Mo6V3Nb3Si4 (P1, No. 1) / PET-MAD-S 1.6 (machine-learned potential) / enthalpy of formation: -0.43 eV/atom
RbCsTeF6 (P3, No. 143), neutral native fluorine interstitial (F(i)), 27-atom cell, from the pure elements / r2SCAN+D3(BJ)-ATM / E_form: -0.99 eV
NiPtF2 (R-3m, No. 166), (11-20) facet, 4.2 Å film / DFT (r2SCAN) / theoretical band-gap energy: 0.00 eV
Ni3Si (Pm-3m, No. 221) / WC / DOS near E_F (about ±0.4 eV): 0.640 states/eV per atom
Mn3NaO6 (C2/m, No. 12), (010) facet, 4.2 Å film / DFT (PBEsol) / largest local magnetic moment (spin contribution): 2.757 μ_B
ordered TaSi1.5Ge0.5 (Amm2, No. 38) / DFT-LDA (remark: doubtful: it includes the strain energy of another functional's geometry) / TaGe2–TaSi2 mixing energy (I4/mmm endmembers as reference): 14.89 meV atom⁻¹
In3S4 (I41/amd), Mg substituting for In (6-fold site), 1 in 12 / hybrid DFT (HSE06) / DOS near E_F (about ±0.4 eV): 0.253 states/eV per atom
PdBaSiGe2 (I4mm, No. 107), (100) facet, 9.0 Å film / hybrid DFT (HSE06) / theoretical band-gap energy: 0.00 eV
Mo7V (R-3m, No. 166), hafnium-for-vanadium substitution (Hf(V)), 1 in 4 / optPBE-vdW / DOS near E_F (about ±0.4 eV): 0.575 states/eV per atom
YPd5Si (P4/mmm), neutral Pd vacancy (11-fold site), 28-atom cell, from the pure elements / DFT-LDA (remark: doubtful: it includes the strain energy of another functional's geometry) / E_form: 2.18 eV
β′-MoO3, manganese-for-molybdenum substitution (Mn(Mo)) (4-fold site), 1 in 8 / SCAN+rVV10 / total spin magnetic moment of the cell: 1 μ_B / largest local magnetic moment (spin contribution): 0.885 μ_B
Mo3WPt8 (C2/m) / PET-OMAD-S (machine-learned potential) / B_0: 288 GPa
4H(a)-TaSe2, iodine-for-selenium substitution (I(Se)) (site 1 of 4), 1 in 24 / HSE06+D3(BJ) / DOS near E_F (about ±0.4 eV): 0.522 states/eV per atom
full-Heusler SnNi2Nb, indium-for-tin substitution (In(Sn)), 1 in 8 / optPBE-vdW / DOS near E_F (about ±0.4 eV): 0.663 states/eV per atom
Nb5Te4 (I4/m, No. 87), cadmium-for-niobium substitution (Cd(Nb)) (12-fold site), 1 in 15 / PET-OMat-S (machine-learned potential) / substitution energy: 1.88 eV
Pd3PtTe8 (P-3m1, No. 164), (10-10) facet, 3.5 Å film / hybrid DFT (HSE06) (remark: doubtful: this k-mesh is coarse for a metal) / conduction band minimum below the vacuum level: 4.36 eV
SnGeSiC7 (Cm, No. 8) / DFT (PBEsol) / cell volume per atom: 9.5 A^3/atom
SnSrO3 (C222_1, No. 20), nitrogen-for-oxygen substitution (N(O)) (site 1 of 4), 1 in 24 / DFT (PBEsol) / theoretical widest DOS gap near the Fermi level E_F: 1.607 eV / theoretical ε(lowest unoccupied) − ε(highest occupied): 0.000 eV [experiment: undoped SnSrO3 (Pnma): band gap 3.9 eV (powder, 295 K, UV-Vis-NIR reflectance)]
BiSnCuAu (P3m1, No. 156), (11-20) facet, 4.4 Å film / DFT-LDA / vacuum work function: 4.56 eV
Mo2VZr3Ge4 (Amm2, No. 38) / DFT (PBEsol) / longitudinal sound speed in the polycrystalline material: 6.092 km s⁻¹ / shear sound speed (polycrystalline): 3.461 km s⁻¹ / Debye temperature from elastic constants: 448.5 K
Co3WTi2Ge3 (Amm2, No. 38), (010) facet, 20.9 Å film / DFT (PBEsol) / average nearest-neighbour interatomic distance: 2.412 Å / z_max − z_min of the slab's atomic positions: 19.81 Å / smallest interatomic separation: 2.288 Å
Zn2Mg2CsAs3 (Pmmm, No. 47), neutral native arsenic interstitial (As(i)), 32-atom cell / DFT (PBEsol) (remark: doubtful) / total spin magnetic moment of the cell: 0.333 μ_B / largest local magnetic moment (spin contribution): 0.061 μ_B
CrN (P6_3/mmc, No. 194) / DFT (r2SCAN) / DOS near E_F (about ±0.2 eV): 0.649 states/eV per atom
CoMn2Sb (F-43m, No. 216), (110) facet, 4.2 Å film / SCAN+rVV10 (remark: doubtful: it includes the strain energy of another functional's geometry) / surface energy: 1.11 J/m2